Simulation summary

Crystal & Symmetry & System & Theory & Remark & Result & experimental value \\
\hline
HfVO4 & P21 & - & r2SCAN & doubtful: it includes the strain energy of another functional's geometry & formation energy -3.10 eV/atom & - \\
Mo$_4$FeCoB$_4$ (molybdenum iron cobalt boride) & P4/m, tetragonal & - & SCAN & doubtful: it includes the strain energy of another functional's geometry & formation energy -0.39 eV/atom & - \\
Fe-Pt-Hg compound FePt$_2$Hg & P4/mmm, tetragonal & (110) facet, 6.1 Å film & PBE & doubtful: differences from other cells or methods may come from unequal k-meshes, smearings or other settings & maximum spin magnetic moment on a single atom 3.264 μB & - \\
tetradymite-type Sb$_2$SeTe$_2$ & - & freestanding sheet, 2 layers & HSE06 & - & calculated electronic band gap 0.60 eV & bulk Sb2SeTe2 (R-3m): band gap 0.34 eV (296 K, optical transmission) \\
CaGaN (calcium gallium nitride) & P4/nmm, tetragonal & carbon-on-nitrogen substitution ($\mathrm{C_{N}}$), 1 in 8 & PBEsol & - & a 3.543 Å; lattice parameter c 7.523 Å; average distance from the dopant site to its nearest neighbor 1.861 Å; relative change in mean atomic volume 1.381 % & - \\
L10 AuPd & - & - & EAM (force field) & - & bulk modulus B 177 GPa & - \\
MgMnGe (magnesium manganese germanide) & P4/nmm, tetragonal & (001) facet, 12.9 Å film & PBE & doubtful & spin polarization near E$_F$ -34.91 % & - \\
Mn-Fe-Ni compound MnFe$_2$Ni$_9$ & P4/mmm, tetragonal & - & PET-OMat-S (machine-learned potential) & - & VRH shear modulus G 93.89 GPa; Young's modulus (Voigt–Reuss–Hill average) 237.4 GPa; C$_{11}$ 241.8 GPa; C$_{12}$ 129.6 GPa; C$_{13}$ 131.4 GPa; C$_{33}$ 241.8 GPa & - \\
2H-stannic sulfide & - & freestanding sheet, 1 layer & HSE06 & - & calculated direct band gap 2.698 eV & bulk SnS2 (CdI2 type, P-3m1): smallest direct gap 2.88 eV (single crystal, forbidden direct transitions, optical absorption) \\
Ta2NbC3 & Immm & (010) surface, 4.5 Å film & LDA & doubtful: the k-mesh, or the interpolation on it, may be too coarse & density of electronic states g(E) within roughly 0.2 eV on either side of the Fermi level 0.343 states/eV per atom & - \\
As$_2$Ga$_3$P & P3m1, trigonal & - & PBE+D3 & - & calculated electronic band gap 1.00 eV & - \\
WMoSeTe3 & P3m1 & neutral Mo vacancy, 24-atom cell, from the pure elements & MACE-MPA-0 (machine-learned potential) & doubtful: it includes the strain energy of another functional's geometry & formation energy E$_f$ 2.68 eV & - \\